Computed values

compound  space group  case  theory  cell volume per atom [Å3/atom]  lab value
In2Ga3AsSb4  Imm2  -  PET-OMat-S (machine-learned potential)  31  -
Sr3ZnO  Pm-3m  -  rMS-RPBEl  29  -
Al2ZrO5  Cmcm  biaxial ε_∥ = -1%, (001) plane  MACE-MPA-0 (machine-learned potential)  11  -
VTiSiC3  P3m1  -  BEEF-vdW  12  -
ω-Zr  P6/mmm  -  EAM (force field)  23  Zr (Im-3m): volume = 23.72 Å³/atom (diffraction)
LuCoIrGe2  I-4m2  biaxial ε_∥ = +0.75%, (001) plane  r2SCAN+SOC  16  -
Mg2Ga  P-62m  -  DFT-PBEsol  20  Mg2Ga (P-62c): volume = 20.15 Å³/atom (diffraction)
NaCaAs  F-43m  -  DFT-PBEsol  27  -
KRb3Tl2I6  C2  -  DFT (r2SCAN)  47  -
CrAu5  Cmmm  biaxial ε_∥ = -1.5%, (001) plane  DFT (r2SCAN)  17  -
Al3PAs2  P3m1  +1% uniaxial strain along [1-100]  r2SCAN-L  22  -
Sn7Si5C2  R3m  -  DFT (r2SCAN)  23  -
CoAsO4  C2/m  at 6 GPa  MACE-MPA-0+D3(BJ) (machine-learned potential)  10  -
InAl4N2P3  R3m  biaxial ε_∥ = +2%, (10-10) plane  DFT (r2SCAN)  18  -
Cd2Ge2P3As  C2  -  SevenNet-l3i5+D3(BJ) (machine-learned potential)  23  -
Zr8MgAl  P4/m  -  DFT (r2SCAN)  22  -
Cd2Al2SiGeN6  P1  -  hybrid DFT (HSE06)  12  -
La4BiAsSb2  P2/m  -  r2SCAN+D3(BJ)-ATM+SOC  34  -
Ca2NiN2  C2/m  -  MACE-MPA-0 (machine-learned potential)  15  Ca2NiN2 (I4/mmm): volume = 15.56 Å³/atom (297 K, diffraction)
Mg2CdHgTe4  Pm  -  hybrid DFT (HSE06)  35  -
TaZrVN3  P-6  -  DFT (r2SCAN)  11  -
Ga5Al3P5As3  P3m1  -  PET-OMAD-S (machine-learned potential)  21  -
Au3Cu2In  P-6m2  -  PET-OMat-S (machine-learned potential)  17  -
TlTeS  P1  biaxial ε_∥ = +2.25%, (001) plane  DFT (r2SCAN)  33  -